crystal & space group & case & method & computed widest gap near the Fermi level [eV] & computed gap between filled and empty levels [eV] & measured \\
\hline
MgZn3O4 & Cmmm & Sn substituting for Zn (site 2 of 2), 1 in 12 & hybrid DFT (HSE06) & 1.490 & 1.490 & Mg0.25Zn0.75O (alloy, wurtzite, P63mc): band gap 3.8 eV (film, 300 K, optical absorption) \\